First-principles data

Al3P2N (space group P-4m2); r²SCAN; density 2.641 g/cm³; mean distance to the nearest neighbour 2.187 Å; lattice constant a 3.647 Å; lattice constant c 14.84 Å; mean distance from the N site to its 4 nearest neighbours 2.003 Å
MgZn2S3 (space group P63mc); LDA; calculated smallest direct gap 2.215 eV
WS2 (space group P63mc); LDA; density of states within about 0.2 eV of the Fermi level 0.394 states/eV per atom
Ti4MoWAl6 (space group C2/m); EAM (force field); bulk modulus 76 GPa
RbAuTe (space group P63/mmc); PET-MAD-S 1.6 (machine-learned potential); volume 33.8 Å³ per atom [experimental value: volume 32.81 Å³/atom (diffraction)]
La2Zn2GeSn (space group Amm2); HSE; volume 24.9 Å³ per atom
Ir2Zn3 (space group P-3m1); BEEF-vdW; bulk modulus 131 GPa
Cs2AuCl (space group Cmcm), +2.4% (001) biaxial strain, out-of-plane dimension fixed; PBEsol+D3(BJ); calculated band gap 0.57 eV
Zn3In (space group P63/mmc); HSE (remark: doubtful: it includes the strain energy of another functional's geometry); formation energy 0.11 eV per atom
AuCu (space group Pm-3m); PBEsol+SOC; density of states within about 0.2 eV of the Fermi level 0.295 states/eV per atom; mean Fermi velocity 11.80 10⁵ m/s
Co2FeZn (space group P4/mmm); GGA-PBEsol; lowest optical phonon at the zone centre (negative if imaginary) 95.62 cm⁻¹
Ti3RuPd4 (space group P4/mmm); HSEsol; calculated band gap 0.00 eV
ordered Rb2S0.5Se0.5 (space group P4/mmm); PBEsol+D3(BJ); formation energy -1.14 eV per atom
rock-salt HfC (space group Fm-3m), +0.5% uniaxial strain along [110]; r²SCAN; density of states within about 0.2 eV of the Fermi level 0.121 states/eV per atom; Drude plasma energy (mean over directions) 3.706 eV; resistivity times mean free path, ρλ (mean over directions) 27.44 10⁻¹⁶ Ω m²; energy relative to the unstrained cell 0.435 meV/atom; uniaxial stress, positive in tension 2.267 GPa
GaInAsBi (space group P3m1), at the lattice parameters of GaInAsSb; LAK; calculated band gap 0.00 eV
K2BeO2 (space group I4/mmm); BEEF-vdW; mean electron effective mass 0.51 electron masses
Ag2TlBiCl6 (space group R3); GGA-PBEsol; volume 27.2 Å³ per atom
ordered Ga0.4Al0.6As0.6Sb0.4 (space group Imm2), +3% (001) biaxial strain, out-of-plane dimension fixed; r²SCAN; lowest optical phonon at the zone centre (negative if imaginary) 57.20 cm⁻¹
InVO4 (space group Cmcm); PBE0; calculated band gap 5.41 eV
PbZn3Te4 (space group P-43m); optB88-vdW; volume 34.5 Å³ per atom
FeCoNi2 (space group P4/mmm); vdW-DF-cx; density of states within about 0.4 eV of the Fermi level 0.864 states/eV per atom; spin polarisation near the Fermi level -44.83 %; largest spin moment on one atom 2.681 μB
Ga2AlAs3 (space group P3m1), at 4 GPa; r²SCAN; lattice constant a 3.946 Å; lattice constant c 9.662 Å; density 4.986 g/cm³; mean distance to the nearest neighbour 2.414 Å; shortest distance from As to its first shell of neighbours 2.412 Å; longest distance from As to its first shell of neighbours 2.420 Å
LiLa2AuO2Te2 (space group P-4m2), on the lattice of LiLa2AuO2Se2; GGA-PBEsol; calculated smallest direct gap 1.194 eV
ZrRhCuSi2 (space group I-4m2); GGA-PBEsol; elastic constant C33 302.6 GPa; elastic constant C44 87.26 GPa; Drude plasma energy (mean over directions) 3.533 eV; Drude plasma energy (in the basal plane) 3.417 eV; Drude plasma energy (along c) 3.754 eV; resistivity times mean free path, ρλ (mean over directions) 16.36 10⁻¹⁶ Ω m²